Crystal, Space group, System, Theory, Volume per atom [Å³/atom], lab value
RbZn2BO3Cl2, No. 155, at p = 1.5 GPa, DFT-PBEsol, 20, -
LaTi2GaC, No. 123, -, DFT-r2SCAN, 19, -
Au2HgSnTeSe3, No. 8, -, DFT-r2SCAN, 29, -
In3AlGaSb5, No. 8, -, BEEF-vdW, 34, -
Y2GeS, No. 122, -, DFT-HSE06, 32, -
ZrNbAl4, No. 216, under biaxial strain of +1% in the (001) plane, MS0, 17, -
ordered Si0.5Sn0.5, No. 156, under biaxial strain of +1.2% in the (10-10) plane, GFN1-xTB (tight binding), 27, -
CdLaAg2, R-3m, -, TPSS, 23, -
ordered Hf1.5Ti0.5Pd, No. 99, under biaxial strain of -0.8% in the (001) plane, DFT-HSE06, 19, -
Hf3Ge3N8, No. 166, under biaxial strain of -3% in the (11-20) plane, DFT-r2SCAN, 11, -
La2Co2PbSi, No. 99, -, MACE-MPA-0 (machine-learned potential), 23, -
Nb4W, No. 87, under biaxial strain of +1.5% in the (001) plane, DFT-PBEsol, 17, -
AuInPd2, No. 99, -, DFT-PBEsol, 17, -
FrLuSe2, R-3m, +1.6% biaxial strain in the (10-10) plane, DFT-r2SCAN, 33, -
ordered In0.5Ga0.5As, No. 8, -, r2SCAN+rVV10, 25, -
vacancy-ordered double perovskite Cs2ZrBr6, No. 225, -, r2SCAN+rVV10, 35, -
ordered Sn0.25Ge0.75, No. 115, -, DFT-PBEsol, 26, -
GeO2, No. 46, -, PET-OMat-S (machine-learned potential), 20, GeO2 (P42/mnm): volume 9.23 Å³/atom (diffraction)
WNi2, P6/mmm, -, LAK, 13, -
Sc2AsPO6, R3m, -, MACE-MPA-0 (machine-learned potential), 15, -
MgSn, No. 221, -, DFT-PBEsol, 24, -
CdSe, No. 225, -, DFT-r2SCAN, 23, CdSe (P63mc): volume 28.05 Å³/atom (diffraction)
V2CAl, No. 166, -, SevenNet-0 (machine-learned potential), 12, -
BeZn3Se4, P-43m, -, DFT-PBEsol, 21, -